Calculated properties

Compound	Symmetry	Case	Functional	Remark	Result	measured
PbSbAsO6	P312	(0001) in-plane biaxial strain of -2.4%	DFT (PBEsol)	-	E(ε) − E(0) 15.12 meV per atom; mean in-plane stress (negative in compression) -7.312 GPa	-
Ta2VW3	Cmmm	-	DFT (PBE)	-	mean atomic volume 16 Å^3/atom	-
In2Tl	P6/mmm	-	DFT (r2SCAN)	doubtful: differences from other cells or methods may come from unequal k-meshes, smearings or other settings	frequency of the lowest Γ-point optical mode (negative values denote imaginary frequencies) 27.25 cm^-1	-
MoS2	-	freestanding sheet	DFT (PBE)	-	mean in-plane stiffness (2D Young's modulus) 124.6 N/m	-
NbVO4	P-4m2	-	DFT (PBEsol)	-	mass density 5.866 g cm⁻³; average distance from each atom to its closest neighbor 1.963 Å; a 3.419 Å; cell parameter along the c axis 5.033 Å; V-site bond length averaged over the 4 nearest neighbours 1.971 Å	-
Al2ScLuO6	P4/mmm	-	SevenNet-0 (machine-learned potential)	-	E_form -3.0 eV per atom	-
Ti2ZrN3	Immm	-3% uniaxial deformation along [010]	DFT (PBE)	-	D(E) averaged from about 0.2 eV below to about 0.2 eV above EF 0.412 states/eV per atom; E(ε) − E(0) 15.66 meV per atom; uniaxial stress (+ tensile, − compressive) -16.18 GPa	-
CoRu	R-3m	on the lattice of CoFe	r2SCAN+rVV10	-	D(E) averaged from about 0.2 eV below to about 0.2 eV above EF 1.036 states/eV per atom; average electron speed at the Fermi level 5.043 10⁵ m/s; electron spin polarization in an energy window around EF -24.40 %; maximum spin magnetic moment on a single atom 1.227 Bohr magnetons	-
TaTiSiGe	Cm	-	PET-OMAD-S (machine-learned potential)	-	mean atomic volume 16 Å^3/atom	-
BaCaZr2O6	Amm2	-	SevenNet-0 (machine-learned potential)	without LO-TO splitting	ω_max(Γ) 751 cm^-1	-
GaScYN3	P3m1	-	DFT (PBE)	-	orientationally averaged effective hole mass (harmonic average) 0.653 m_0	-
PbGeSi14	P-42m	-	DFT (PBEsol)	-	mean atomic volume 21 Å^3/atom	-
GaAlIn2O6	R3	(0001) in-plane biaxial strain of +2.4%	DFT (PBE)	-	mean atomic volume 12 Å^3/atom	-
HgCdSTe	P4/mmm	constrained to the GeHgSTe lattice	DFT (r2SCAN)	doubtful	average electron speed at the Fermi level 8.930 10⁵ m/s	-
rutile-type ZrO2	P42/mnm	-	PET-OMAD-S (machine-learned potential)	-	mean atomic volume 13 Å^3/atom	ZrO2 (P21/c): volume 11.70 Å³/atom (diffraction)
ZnSiN2	R3m	-	DFT (PBEsol)	-	calculated bandgap 0.6 eV	-
InGa3O6	Cm	-	DFT (PBEsol)	-	calculated Eg^dir 1.605 eV	In0.5Ga1.5O3 (alloy, monoclinic beta-Ga2O3 type (dominant), C2/m): band gap 4.55 eV (film)
NbZrCN	R3m	+1% uniaxial deformation along [11-20]	DFT (PBEsol)	-	mean atomic volume 12 Å^3/atom	-
8H-SiC	-	(0001) in-plane biaxial strain of +1%	BLYP	-	mean atomic volume 11 Å^3/atom	unstrained SiC (8-layer polytype, P63mc): volume 10.34 Å³/atom (diffraction)
GeSi3	R3m	-	PBE+SOC	-	calculated Eg^dir 0.991 eV	-
Co3Ir	Pm-3m	-	DFT (r2SCAN)	-	net magnetization 1.7 μB per atom	-
trigonal Te	-	-	r2SCAN+rVV10	-	frequency of the lowest Γ-point optical mode (negative values denote imaginary frequencies) 87.87 cm^-1	-
SnI2	-	sheet, on the lattice of GeI2	DFT (PBE)	without LO-TO splitting	ω_max(Γ) 160 cm^-1	-
Ni3Cu4	C2/m	-	DFT-LDA	doubtful	D(E) averaged from about 0.2 eV below to about 0.2 eV above EF 0.837 states/eV per atom	-